DFT results

DFT-HSE06 predicts that Sc2InN3 [P-3m1, trigonal] ([0001], [1-100] shear strain component = +3.6%) has a computed band gap of 1.5 eV.

MACE-MPA-0 (machine-learned potential) predicts that ordered Hf0.5Zr0.5NbO4 [P2, monoclinic] has a shear modulus (Hill average) of 60.91 GPa, a Young's modulus (Hill average) of 165.1 GPa, a Poisson's ratio (Hill average) of 0.355, a longitudinal speed of sound in a polycrystal of 6.486 km/s, a transverse speed of sound in a polycrystal of 3.072 km/s and an elastic Debye temperature of 443.3 K.

SCAN gives TaFe2 [P63/mmc, hexagonal] a density of states within about 0.4 eV of the Fermi level of 0.947 states/eV per atom, a spin polarisation near the Fermi level of -6.75 % and a largest spin moment on one atom of 2.232 μB.

MACE-MPA-0 (machine-learned potential) gives HfVS4 [Pc, monoclinic] (remark: without LO-TO splitting) a highest zone-center phonon of 333 cm-1.

DFT-PBEsol gives ordered Hg0.5Zn0.5Se [R3m, rhombohedral] (+1% isotropic strain within the (0001) plane) a volume of 26 Å³/atom.

PBE+D3(BJ) predicts that TiSnS4 [P3m1, trigonal] (-2.25% [11-20] uniaxial strain, lateral dimensions fixed) has an energy relative to the unstrained cell of 4.971 meV/atom and a uniaxial stress, positive in tension of -3.331 GPa.

DFT-PBEsol gives Ti4CN [I-4m2, tetragonal] (uniaxial strain ε = -1% along [100]) a lattice constant c of 8.830 Å, a density of 4.758 g/cm³, a mean distance to the nearest neighbour of 2.060 Å, a shortest distance from Ti to its first shell of neighbours of 2.051 Å, a longest distance from Ti to its first shell of neighbours of 2.091 Å and a mean transverse strain of 0.212 %.

PET-OMat-S (machine-learned potential) predicts that L12 TiCo3 [Pm-3m, cubic] has a volume of 11 Å³/atom. As measured, TiCo3 (Pm-3m) has a volume of 11.38 Å³/atom (diffraction).

GLLB-SC predicts that BaSrTi2O6 [Fm-3m] has a computed band gap of 3.7 eV. Experiment gives Ba0.5Sr0.5TiO3 (alloy, Pm-3m) an optical gap of 3.2 eV (film, spin-coated at 8000 rpm on Si, annealed at 850 C, Tauc plot from reflectance).

rev-vdW-DF2 gives ordered GeS0.5Se0.5 [Pmn21, orthorhombic] an electron effective mass of 0.28 m_e.

DFT-r2SCAN predicts that cubic K3Sb (external pressure of 2 GPa) has a volume of 34 Å³/atom. In experiments on K3Sb (Fm-3m) at ambient pressure, the volume is 38.29 Å³/atom (diffraction).

DFT-PBE predicts that MgTmMnSn2 [P4/nmm] has a formation energy of -0.1 eV/atom.